Crystal	Space group	System	Theory	Remark	Result	measured
Nb<sub>2</sub>Rb<sub>3</sub>S<sub>11</sub>	C2/c	-	DFT-HSE06	doubtful: it includes the strain energy of another functional's geometry	heat of formation -0.95 eV per atom	-
IrMnSc	Imma	-	DFT-PBEsol	-	atomic volume 15.2 Å³ per atom	-
alpha-oxygen (O)	-	under 3 GPa pressure	mTASK	-	highest spin magnetic moment among all atomic sites 0.850 Bohr magnetons	-
CTe2	Pbcn	at 0.5 GPa	evGW0@r2SCAN	-	theoretical lowest direct band-gap energy E<sub>dir</sub> 1.997 eV	-
AlFeGaTa<sub>6</sub>	P-6	+1% uniaxial deformation along [0001]	DFT-PBEsol	-	atomic volume 16.4 Å³ per atom	-
Mn4N	Pm-3m	-	DFT-PBEsol	doubtful	atomic volume 10.0 Å³ per atom	volume 11.57 Å³/atom (diffraction)
ordered MgBeS<sub>1.5</sub>Te<sub>0.5</sub>	Pmmm	-	TM	-	DOS within ~0.2 eV of E<sub>F</sub> 0.092 states/eV per atom	-
Al<sub>5</sub>AuMoTa	Pmm2	-	TM	-	DOS within ~0.2 eV of E<sub>F</sub> 0.302 states/eV per atom	-